crystal & symmetry & system & theory & volume per atom [Å³/atom] & measured \\
\hline
Ni & No. 225 & ε_biax = -0.75% in the (001) plane & MEAM (force field) & 10.8 & unstrained Ni (Fm-3m): volume = 10.94 Å³/atom (293 K, diffraction) \\
TaSe4 & P4/mcc & - & WC & 22.1 & - \\